DFT results

r2SCAN meta-GGA predicts that indium monoantimonide-I has a mean lattice thermal conductivity at 300 K of 15.58 W/(m K) and a mean lattice thermal conductivity at 300 K with a single isotope of each element of 15.68 W/(m K). In the lab, InSb (F-43m) shows a thermal conductivity of 16 W/(m K) (300 K, lattice part).
PET-OMAD-S+D3(BJ) (machine-learned potential) gives GaBAs₂ (#156) a mean lattice thermal conductivity at 300 K of 37.84 W/(m K), a lattice thermal conductivity across the c axis at 300 K of 42.14 W/(m K), a lattice thermal conductivity along the c axis at 300 K of 29.24 W/(m K) and a mean lattice thermal conductivity at 300 K with a single isotope of each element of 38.51 W/(m K).
r2SCAN meta-GGA gives wurtzite GaAs (P63mc) (-1% biaxial strain in the (11-20) plane) (remark: doubtful: two programs disagree under PBEsol) a mean lattice thermal conductivity at 300 K of 40.68 W/(m K), a lattice thermal conductivity along the c axis at 300 K of 41.26 W/(m K) and a mean lattice thermal conductivity at 300 K with a single isotope of each element of 41.59 W/(m K). Measurements on unstrained GaAs (F-43m) find a thermal conductivity of 0.46 W/(cm K) (high resistivity). Measurements on unstrained GaAs (zincblende, F-43m) find a thermal conductivity of 44 W/(m K) (298 K).
r2SCAN meta-GGA gives CaSnTeO6 (P312) (remark: doubtful) a mean lattice thermal conductivity at 300 K of 9.872 W/(m K) and a lattice thermal conductivity across the c axis at 300 K of 12.31 W/(m K).
PET-OMAD-S+D3(BJ) (machine-learned potential) predicts that delafossite YCuO₂ (#166) (+2.4% biaxial strain in the (0001) plane) has a mean lattice thermal conductivity at 300 K of 16.08 W/(m K), a lattice thermal conductivity across the c axis at 300 K of 14.82 W/(m K), a lattice thermal conductivity along the c axis at 300 K of 18.60 W/(m K) and a mean lattice thermal conductivity at 300 K with a single isotope of each element of 16.22 W/(m K).
PET-OMat-S (machine-learned potential) predicts that Ca₂AuAs (#225) has a mean lattice thermal conductivity at 300 K of 1.283 W/(m K) and a mean lattice thermal conductivity at 300 K with a single isotope of each element of 1.286 W/(m K).
PET-MAD-S 1.6 (machine-learned potential) gives ordered NaBr₀.₂₅Cl₀.₇₅ (#221) a mean lattice thermal conductivity at 300 K of 2.588 W/(m K) and a mean lattice thermal conductivity at 300 K with a single isotope of each element of 2.604 W/(m K).
PET-MAD-S 1.6 (machine-learned potential) predicts that Al₂B₃N₅ (#160) (-1.5% biaxial strain in the (0001) plane) has a mean lattice thermal conductivity at 300 K of 126.1 W/(m K), a lattice thermal conductivity across the c axis at 300 K of 157.0 W/(m K), a lattice thermal conductivity along the c axis at 300 K of 64.23 W/(m K) and a mean lattice thermal conductivity at 300 K with a single isotope of each element of 133.1 W/(m K).
PET-MAD-S 1.6 (machine-learned potential) gives ordered Ge₀.₂₅Si₀.₇₅ (#156) a mean lattice thermal conductivity at 300 K of 83.20 W/(m K), a lattice thermal conductivity across the c axis at 300 K of 92.74 W/(m K), a lattice thermal conductivity along the c axis at 300 K of 64.11 W/(m K) and a mean lattice thermal conductivity at 300 K with a single isotope of each element of 94.22 W/(m K). Experimentally, Ge0.25Si0.75 (alloy, amorphous) has a thermal conductivity of 0.76 W/(m K) (298 K, sputtered film, out-of-plane) and a thermal conductivity of 0.76 W/(m K) (298 K, cross-plane, sputtered film).
PET-OMat-S (machine-learned potential) predicts that Al4P3As (P-4m2) (+0.8% uniaxial strain along [100]) has a mean lattice thermal conductivity at 300 K of 43.21 W/(m K), a lattice thermal conductivity across the c axis at 300 K of 49.64 W/(m K), a lattice thermal conductivity along the c axis at 300 K of 30.35 W/(m K) and a mean lattice thermal conductivity at 300 K with a single isotope of each element of 43.21 W/(m K).
PET-MAD-S 1.6+D3(BJ) (machine-learned potential) predicts that ordered In₀.₂₅Al₀.₇₅N (#160) has a mean lattice thermal conductivity at 300 K of 86.41 W/(m K), a lattice thermal conductivity across the c axis at 300 K of 117.0 W/(m K), a lattice thermal conductivity along the c axis at 300 K of 25.19 W/(m K) and a mean lattice thermal conductivity at 300 K with a single isotope of each element of 86.88 W/(m K).
PET-MAD-S 1.6 (machine-learned potential) predicts that InGaAl₂N₄ (#25) has a mean lattice thermal conductivity at 300 K of 81.99 W/(m K) and a mean lattice thermal conductivity at 300 K with a single isotope of each element of 83.70 W/(m K).
PET-OMAD-S (machine-learned potential) predicts that Li₄BaN₂ (#141) (remark: doubtful) has a mean lattice thermal conductivity at 300 K of 6.448 W/(m K), a lattice thermal conductivity across the c axis at 300 K of 8.588 W/(m K), a lattice thermal conductivity along the c axis at 300 K of 2.168 W/(m K) and a mean lattice thermal conductivity at 300 K with a single isotope of each element of 6.604 W/(m K).
PET-MAD-S 1.6 (machine-learned potential) predicts that ordered Mg₀.₅Hg₀.₅Te (#156) (at 1 GPa) has a mean lattice thermal conductivity at 300 K of 2.080 W/(m K), a lattice thermal conductivity across the c axis at 300 K of 2.296 W/(m K), a lattice thermal conductivity along the c axis at 300 K of 1.647 W/(m K) and a mean lattice thermal conductivity at 300 K with a single isotope of each element of 2.096 W/(m K).
r2SCAN meta-GGA gives Ca₃CdF₈ (#221) (remark: doubtful: two programs disagree under PBEsol) a mean lattice thermal conductivity at 300 K of 5.172 W/(m K) and a mean lattice thermal conductivity at 300 K with a single isotope of each element of 5.192 W/(m K).
PET-OMAD-S+D3(BJ) (machine-learned potential) predicts that LaAsO4 (I41/amd) has a mean lattice thermal conductivity at 300 K of 4.585 W/(m K), a lattice thermal conductivity across the c axis at 300 K of 3.684 W/(m K), a lattice thermal conductivity along the c axis at 300 K of 6.387 W/(m K) and a mean lattice thermal conductivity at 300 K with a single isotope of each element of 4.590 W/(m K).
PET-OMat-S (machine-learned potential) gives GaAl2N3 (P3m1) (+2% biaxial strain in the (0001) plane) a mean lattice thermal conductivity at 300 K of 93.19 W/(m K), a lattice thermal conductivity across the c axis at 300 K of 110.0 W/(m K), a lattice thermal conductivity along the c axis at 300 K of 59.47 W/(m K) and a mean lattice thermal conductivity at 300 K with a single isotope of each element of 97.58 W/(m K).
r2SCAN meta-GGA predicts that Na₂Li₂CaP₂ (#166) has a mean lattice thermal conductivity at 300 K of 2.014 W/(m K), a lattice thermal conductivity across the c axis at 300 K of 2.183 W/(m K), a lattice thermal conductivity along the c axis at 300 K of 1.675 W/(m K) and a mean lattice thermal conductivity at 300 K with a single isotope of each element of 2.021 W/(m K).
PET-OMat-S+D3(BJ) (machine-learned potential) gives calcia (CaO) (#194) a mean lattice thermal conductivity at 300 K of 18.88 W/(m K), a lattice thermal conductivity across the c axis at 300 K of 18.41 W/(m K), a lattice thermal conductivity along the c axis at 300 K of 19.81 W/(m K) and a mean lattice thermal conductivity at 300 K with a single isotope of each element of 19.46 W/(m K). When CaO (Fm-3m) is measured, the thermal conductivity is 14 W/(m K) (ceramic, pore-free) and the thermal conductivity is 13.9 W/(m K) (ceramic, pore-free).
DFT (PBEsol) gives MgZnTe2 (P-4m2) (4 + 4 superlattice) a mean lattice thermal conductivity at 300 K of 7.325 W/(m K), a lattice thermal conductivity across the c axis at 300 K of 8.036 W/(m K), a lattice thermal conductivity along the c axis at 300 K of 5.903 W/(m K) and a mean lattice thermal conductivity at 300 K with a single isotope of each element of 7.531 W/(m K).
PET-OMAD-S+D3(BJ) (machine-learned potential) predicts that TlScS₂ (#194) has a mean lattice thermal conductivity at 300 K of 3.471 W/(m K), a lattice thermal conductivity across the c axis at 300 K of 3.770 W/(m K), a lattice thermal conductivity along the c axis at 300 K of 2.874 W/(m K) and a mean lattice thermal conductivity at 300 K with a single isotope of each element of 3.481 W/(m K).
r2SCAN meta-GGA predicts that MgZn₂SSe₂ (#119) has a mean lattice thermal conductivity at 300 K of 13.38 W/(m K), a lattice thermal conductivity across the c axis at 300 K of 14.96 W/(m K) and a mean lattice thermal conductivity at 300 K with a single isotope of each element of 14.05 W/(m K).
PET-OMAD-S (machine-learned potential) gives ordered Mg₀.₇₅Zn₀.₂₅O (#47) (+2.4% biaxial strain in the (001) plane) a mean lattice thermal conductivity at 300 K of 10.80 W/(m K) and a mean lattice thermal conductivity at 300 K with a single isotope of each element of 11.02 W/(m K).
PET-OMAD-S (machine-learned potential) gives ordered Mg₀.₂Zn₀.₈O (#139) (+0.75% biaxial strain in the (100) plane) a mean lattice thermal conductivity at 300 K of 6.373 W/(m K), a lattice thermal conductivity across the c axis at 300 K of 6.931 W/(m K) and a mean lattice thermal conductivity at 300 K with a single isotope of each element of 6.425 W/(m K).
PET-MAD-S 1.6 (machine-learned potential) predicts that ordered Mg₀.₅Zn₀.₅Se (#166) (-2% biaxial strain in the (0001) plane) has a mean lattice thermal conductivity at 300 K of 1.711 W/(m K), a lattice thermal conductivity across the c axis at 300 K of 1.689 W/(m K), a lattice thermal conductivity along the c axis at 300 K of 1.756 W/(m K) and a mean lattice thermal conductivity at 300 K with a single isotope of each element of 1.724 W/(m K).
DFT (PBEsol) predicts that ordered Cd₀.₅Hg₀.₅S (#115) (remark: doubtful: two programs disagree under PBEsol) has a mean lattice thermal conductivity at 300 K of 2.218 W/(m K), a lattice thermal conductivity across the c axis at 300 K of 2.456 W/(m K) and a mean lattice thermal conductivity at 300 K with a single isotope of each element of 2.242 W/(m K).
DFT (PBEsol) predicts that wurtzite ZnTe (P63mc) has a mean lattice thermal conductivity at 300 K of 18.21 W/(m K), a lattice thermal conductivity across the c axis at 300 K of 17.95 W/(m K) and a mean lattice thermal conductivity at 300 K with a single isotope of each element of 18.88 W/(m K). In the lab, ZnTe (F-43m) shows a thermal conductivity of 18 W/(m K) (300 K). In the lab, ZnTe (cubic, F-43m) shows a thermal conductivity of 0.18 W/(cm K), or 18 W/(m K) (300 K).
r2SCAN meta-GGA gives aluminum orthovanadate (AlVO₄) (#63) a mean lattice thermal conductivity at 300 K of 22.77 W/(m K) and a mean lattice thermal conductivity at 300 K with a single isotope of each element of 22.80 W/(m K).
DFT (PBEsol) gives B8 magnesium monoxide a mean lattice thermal conductivity at 300 K of 17.08 W/(m K), a lattice thermal conductivity across the c axis at 300 K of 17.10 W/(m K), a lattice thermal conductivity along the c axis at 300 K of 17.04 W/(m K) and a mean lattice thermal conductivity at 300 K with a single isotope of each element of 17.64 W/(m K). Experimentally, MgO (Fm-3m) has a thermal conductivity of 53 W/(m K) (300 K, time-domain thermoreflectance) and a thermal conductivity of 36 W/(m K) (approximate value). Experimentally, MgO (cubic, Fm-3m) has a thermal conductivity of 36 W/(m K).
PET-OMAD-S (machine-learned potential) gives Al₃P₂As (#156) (-0.75% uniaxial strain along [1-100]) a mean lattice thermal conductivity at 300 K of 42.84 W/(m K), a lattice thermal conductivity across the c axis at 300 K of 49.07 W/(m K), a lattice thermal conductivity along the c axis at 300 K of 30.38 W/(m K) and a mean lattice thermal conductivity at 300 K with a single isotope of each element of 42.84 W/(m K).
r2SCAN meta-GGA gives NaSbTe₂ (#166) (remark: doubtful) a mean lattice thermal conductivity at 300 K of 0.991 W/(m K), a lattice thermal conductivity across the c axis at 300 K of 1.160 W/(m K) and a mean lattice thermal conductivity at 300 K with a single isotope of each element of 0.994 W/(m K). Measurements on NaSbTe2 (alloy, Fm-3m) find a thermal conductivity of 0.75 W/(m K) (300 K).
PET-OMAD-S (machine-learned potential) gives Cd₂HgS₃ (#156) a mean lattice thermal conductivity at 300 K of 2.414 W/(m K), a lattice thermal conductivity across the c axis at 300 K of 2.877 W/(m K), a lattice thermal conductivity along the c axis at 300 K of 1.488 W/(m K) and a mean lattice thermal conductivity at 300 K with a single isotope of each element of 2.458 W/(m K).